1. monoclinic CdCu2SSe3Si (Cm), uniaxial strain ε = -1.6% along [100]: HSE06 hybrid DFT lattice constant a 7.883 Å, lattice constant b 8.055 Å, lattice constant c 6.714 Å, density 5.125 g/cm³, mean distance to the nearest neighbour 2.293 Å, shortest distance from Cd to its first shell of neighbours 2.569 Å
2. monoclinic Ag2BaS2SeSr (Cm), under an applied pressure of 2 GPa: r2SCAN meta-GGA lattice constant a 14.56 Å, lattice constant b 4.359 Å, lattice constant c 6.024 Å, density 5.341 g/cm³, mean distance to the nearest neighbour 2.674 Å, shortest distance from Se to its first shell of neighbours 2.668 Å
3. monoclinic CH2ClF (P21), under an applied pressure of 1 GPa: HSE06+D3 lattice constant a 4.960 Å, lattice constant b 4.054 Å, lattice constant c 6.540 Å, density 1.820 g/cm³, mean distance to the nearest neighbour 1.277 Å, shortest distance from C to its first shell of neighbours 1.084 Å [experiment: CH2ClF (P21): a = 6.768, b = 4.148, c = 5.021 Å (30 K, neutron powder diffraction, on the paper's own axes)]
4. VTaGe4 (C2/m): r2SCAN meta-GGA lattice constant a 8.974 Å, lattice constant b 3.320 Å, lattice constant c 6.645 Å, density 9.432 g/cm³, mean distance to the nearest neighbour 2.683 Å, β of the conventional cell 111.7 °
5. HfZrN2O (I4mm), at 9 GPa: r2SCAN meta-GGA lattice constant a 3.920 Å, lattice constant c 10.85 Å, density 6.250 g/cm³, mean distance to the nearest neighbour 1.995 Å, shortest distance from O to its first shell of neighbours 1.917 Å, longest distance from O to its first shell of neighbours 1.934 Å
6. orthorhombic AlAs4BIn2 (Amm2), under an applied pressure of 1 GPa: r2SCAN meta-GGA lattice constant a 3.969 Å, lattice constant b 7.942 Å, lattice constant c 11.52 Å, density 5.188 g/cm³, mean distance to the nearest neighbour 2.323 Å, shortest distance from B to its first shell of neighbours 2.141 Å
7. orthorhombic Ir2MoTi3 (Cmmm), +1% equibiaxial strain in (001): r2SCAN meta-GGA lattice constant a 4.443 Å, lattice constant b 13.28 Å, lattice constant c 3.077 Å, density 11.41 g/cm³, mean distance to the nearest neighbour 2.680 Å, shortest distance from Ti to its first shell of neighbours 2.657 Å
8. HfSiO4 (I41/amd), -1% biaxial strain in the (110) plane: HSE06 hybrid DFT lattice constant a 6.597 Å, lattice constant c 5.900 Å, density 7.000 g/cm³, mean distance to the nearest neighbour 1.701 Å, shortest distance from O to its first shell of neighbours 1.617 Å, longest distance from O to its first shell of neighbours 1.617 Å [experiment: HfSiO4 (zircon-type tetragonal, I41/amd): a = 6.572, c = 5.963 Å (earlier structure determination); unstrained HfSiO4 (hafnon, zircon type, I41/amd): density 7 g/cm³]